First-principles data

- manganous sulfide (MnS) (P63/mmc): GGA-PBE (remark: doubtful: the gap is so narrow that the bands may be crossed or inverted) calculated minimum direct energy gap 0.340 eV
- half-Heusler MgLiP: GW (G0W0 from PBE) calculated minimum direct energy gap 3.468 eV
- barium scandium tantalum oxide Ba2ScTaO6 (P4/mmm): MS2 calculated minimum direct energy gap 1.385 eV [experimental value: Ba2ScTaO6 (Fm-3m): band gap = 4.66 eV (powder, diffuse reflectance)]
- PbBrI (P3m1), under biaxial strain of -0.8% in the (0001) plane: GW (G0W0 from PBE) calculated minimum direct energy gap 3.387 eV
- lead bismuth selenide Pb2Bi2Se5 (P-3m1), under biaxial strain of +2% in the (0001) plane: HSE06@PBE calculated minimum direct energy gap 0.729 eV
- cadmium dibromide (CdBr2) (R-3m), with the lattice vectors of CdCl2: HSE06@PBE calculated minimum direct energy gap 4.062 eV [experimental value: unstrained CdBr2 (R-3m): band gap = 4.5 eV]
- wurtzite cadmium(II) telluride: GW (G0W0 from PBE) calculated minimum direct energy gap 1.325 eV [experimental value: CdTe (P63mc): band gap = 1.47 eV (film, UV-Vis absorption)]
- magnesium tin oxide MgSnO2 (Imma): LAK calculated minimum direct energy gap 2.082 eV
- tungstia (WO3) (Cmcm), under biaxial strain of +2.4% in the (010) plane: HSE06@PBE calculated minimum direct energy gap 2.828 eV [experimental value: unstrained WO3 (P21/c): smallest direct gap = 3.5 eV (direct optical gap, photoelectrochemical)]
- BiSbTe3, nanosheet, +1.5% in-plane biaxial strain: HSE06@PBE calculated minimum direct energy gap 1.345 eV
- cesium silver oxide CsAgO (I4/mmm), under biaxial strain of +2% in the (001) plane: HSE06 calculated minimum direct energy gap 2.625 eV
- RbOH (Cmcm), +4.5% shear strain between [010] and [001]: HSE06@PBE calculated minimum direct energy gap 4.989 eV
- RbCs4I3Br2 (P4/mmm): HSE06@PBE calculated minimum direct energy gap 4.598 eV
- cubic tripotassium bismuthide, with the lattice vectors of Rb3Bi: HSE06+D3(BJ) calculated minimum direct energy gap 0.267 eV
- PbGeSi10 (Cm): HSE06 calculated minimum direct energy gap 0.588 eV
- orthorhombic silicon(IV) sulfide, +2.4% equibiaxial strain in (001), other strain components zero: HSE06@PBE calculated minimum direct energy gap 4.187 eV
- RbSrLaWO6 (F-43m): HSE06@PBE calculated minimum direct energy gap 4.278 eV
- Ge6SiO8 (P63mc), with the lattice vectors of Sn6SiO8: r2SCAN0 calculated minimum direct energy gap 4.952 eV
- gahnite (zinc aluminate), under biaxial strain of +2.4% in the (001) plane: HSE06@PBE calculated minimum direct energy gap 5.799 eV
- zinc monoxide (ZnO), applied [0001]–[11-20] shear of +3.6%: HSE06@PBE calculated minimum direct energy gap 2.425 eV [experimental value: unstrained ZnO (wurtzite, P63mc): band gap = 3.4 eV (300 K)]
- stannic selenide (SnSe2) (P6222): GGA-PBE calculated minimum direct energy gap 0.159 eV [experimental value: SnSe2 (CdI2 type, P-3m1): smallest direct gap = 1.97 eV (single crystal, 77 K, allowed direct transitions, optical absorption edge)]
- ordered Ge1.5Si1.5N4 (C2): PBE0@PBE calculated minimum direct energy gap 5.324 eV
- indium gallium aluminum nitride InGaAlN3 (P3m1), -2.25% equibiaxial strain in (0001), other strain components zero: r²SCAN calculated minimum direct energy gap 1.144 eV
- AlBN2 (P3m1), -2% axial strain in the [11-20] direction: GW (G0W0 from PBE) calculated minimum direct energy gap 6.547 eV
- ordered Si0.5Sn0.5 (P63mc), under biaxial strain of +0.5% in the (0001) plane: HSE06 calculated minimum direct energy gap 0.615 eV
- PbSnSSe (R3m): HSE06@PBE (remark: doubtful: the gap is so narrow that the bands may be crossed or inverted) calculated minimum direct energy gap 0.118 eV
- lithium oxide chloride (Li3OCl) (Pm-3m): GW (G0W0 from PBE) calculated minimum direct energy gap 7.185 eV
- Na2SiO3 (Cmc21): GW (G0W0 from PBE) calculated minimum direct energy gap 7.121 eV
- RbF (Fm-3m), +2% uniaxial strain along [110]: GW (G0W0 from PBE) calculated minimum direct energy gap 9.493 eV [experimental value: unstrained RbF (rock salt, Fm-3m): band gap = 10.3 eV (mostly low-temperature values)]
- ordered Sc0.75Ga0.25N (Cmmm): GW (G0W0 from PBEsol) calculated minimum direct energy gap 1.422 eV
- MgSe (P63mc): r2SCAN+D4 calculated minimum direct energy gap 3.382 eV [experimental value: MgSe (zincblende, F-43m): band gap = 4.0 eV]
- yttrium sesquioxide (Y2O3) (R-3c), under biaxial strain of -0.75% in the (0001) plane: HSE06@PBE calculated minimum direct energy gap 6.365 eV [experimental value: unstrained Y2O3 (Ia-3): band gap = 5.6 eV (approximate value)]